r²SCAN gives In5Te2Se2S (space group R3m) a unit-cell parameter a of 4.191 Å and a c-axis length of 53.04 Å.
r²SCAN gives IrPtSi4 (space group Fddd) a unit-cell parameter a of 8.087 Å, a unit cell dimension b of 8.090 Å and a c-axis length of 11.42 Å.
r²SCAN gives MoFePt14 (space group P4/mmm) a unit-cell parameter a of 5.555 Å and a c-axis length of 7.845 Å.
HSE gives Tl2HgSnSe4 (space group I-42m) a unit-cell parameter a of 8.197 Å and a c-axis length of 6.990 Å. When it is measured, a = 8.041, c = 6.885 Å (tetragonal).
r²SCAN predicts that HfNb2TiO8 (space group Pm) has a unit-cell parameter a of 6.538 Å, a unit cell dimension b of 4.015 Å and a c-axis length of 8.355 Å.
HSE predicts that BeTl2GeTe4 (space group I-42m) has a unit-cell parameter a of 8.543 Å, a c-axis length of 6.661 Å, a crystallographic density D_x of 6.838 g/cm³, an average distance from each atom to its closest neighbor of 2.718 Å and a minimum interatomic distance of 2.497 Å.
r²SCAN gives Ag incorporated on the Rh sublattice (next to 8 Cu and 4 Rh) in Rh3Cu4 (space group I4/mmm) (16.7% Ag-doped) a unit-cell parameter a of 2.715 Å, a c-axis length of 24.20 Å, an avg. dopant–NN distance (12 neighbors) of 2.658 Å and a relative change in mean atomic volume of 1.582 %.
HSE predicts that Ca2SnSe4 (space group Pbam) has a unit-cell parameter a of 7.450 Å, a unit cell dimension b of 11.89 Å, a c-axis length of 4.144 Å, a crystallographic density D_x of 4.655 g/cm³, an average distance from each atom to its closest neighbor of 2.757 Å and a minimum interatomic distance of 2.616 Å.
GGA-PBEsol predicts that a (100) slab of PtPdZn4 (thickness ≈ 8 Å, indices referred to the ordered cell) has a unit-cell parameter a of 3.671 Å, a unit cell dimension b of 5.563 Å, an average distance from each atom to its closest neighbor of 2.607 Å and a z_max − z_min of the atomic positions of 6.533 Å.
r²SCAN gives Cd5ZnS2Se4 (space group Cm) a unit-cell parameter a of 15.62 Å, a unit cell dimension b of 4.215 Å and a c-axis length of 10.06 Å.
rVV10 predicts that palladium selenite (PdSeO3) (space group C2/m) has a unit-cell parameter a of 7.436 Å, a unit cell dimension b of 7.054 Å, a c-axis length of 6.913 Å, a crystallographic density D_x of 5.068 g/cm³, an average distance from each atom to its closest neighbor of 1.812 Å and a lattice angle β of the conventional cell of 122.5 deg. When it is measured, a = 6.788, b = 7.03, c = 7.008 Å (single crystal, single-crystal X-ray diffraction, on the paper's own axes).
r²SCAN predicts that Si incorporated on the Ge sublattice in spinel GeCu2O4 (space group I4_1/amd) (site fraction 1/4) has a unit-cell parameter a of 5.531 Å, a c-axis length of 9.818 Å, an avg. dopant–NN distance (4 neighbors) of 1.648 Å and a relative change in mean atomic volume of -1.000 %.
HSE predicts that Mn incorporated on the Li sublattice in LiH2AsOF6 (space group Imma) (site fraction 1/4) has a unit-cell parameter a of 7.755 Å, a unit cell dimension b of 10.66 Å, a c-axis length of 6.351 Å, an avg. dopant–NN distance (6 neighbors) of 2.149 Å and a relative change in mean atomic volume of 3.707 %.
r²SCAN+rVV10 gives 14H-lead iodide (space group P3m1) a unit-cell parameter a of 4.560 Å, a c-axis length of 49.39 Å, a crystallographic density D_x of 6.024 g/cm³, an average distance from each atom to its closest neighbor of 3.236 Å and an average spacing between neighboring layers of 7.056 Å. Experiment gives PbI2 (hexagonal, P-3m1) a density of 6.16 g/cm³ (298 K).
HSE gives wurtzite GaP (space group P63mc) a unit-cell parameter a of 3.853 Å and a c-axis length of 6.347 Å. As measured, GaP (P63mc) has a = 3.839, c = 6.34 Å (nanostructure, powder X-ray diffraction).
GGA-PBEsol predicts that Al incorporated on the Pt sublattice (12-fold site) in CrPt5As (space group P4/mmm) (site fraction 1/20) has a unit-cell parameter a of 3.900 Å, a c-axis length of 7.136 Å, an avg. dopant–NN distance (12 neighbors) of 2.716 Å and a relative change in mean atomic volume of 0.382 %.